Simulation summary

formula  symmetry  system  experiment  functional  remark  calculated direct band gap [eV]
CdRbF3  Pm-3m  -  -  PBE  -  4.373
Zn5PbS6  P3m1  in the unit cell of HgZn5S6  -  PBE  -  1.248
defect chalcopyrite Ga2CdSe4  -  under biaxial strain of +1.5% in the (001) plane  unstrained Ga2CdSe4 (I-4): smallest direct gap 2.5 eV (direct, photoconductivity)  LDA  -  1.241
In3AlSc2Y2N8  P2  uniaxial [001] strain of +1.5%  -  B3LYP  -  2.471
hexagonal LiO  -  +1.5% biaxial (0001) strain at constant perpendicular cell length  unstrained LiO (P63/mmc): optical gap 3.0 eV (powder, 295 K, UV/Vis diffuse reflectance)  GW (G0W0 from PBE)  -  5.344
ZnMg2O3  P-3m1  uniaxial [0001] strain of -2.4%  -  PBE0  -  5.692
GeSiO4  C2/c  -  -  HSE06@PBE  -  6.088
SbBiSeTe2  R3m  -  -  r2SCAN+rVV10  -  0.180
AlIn2N3  Immm  in the unit cell of Sc2AlN3  -  TASK  -  2.920
Ti3Sr2BaO9  P4/mmm  -  -  r2SCAN  -  2.526
GaB5P6  Cm  under biaxial strain of +0.75% in the (001) plane  -  PBEsol  doubtful: the gap is so narrow that the bands may be crossed or inverted  0.369
ZnO  -  -  band gap 3.3 eV (hexagonal)  PBEsol0  -  3.108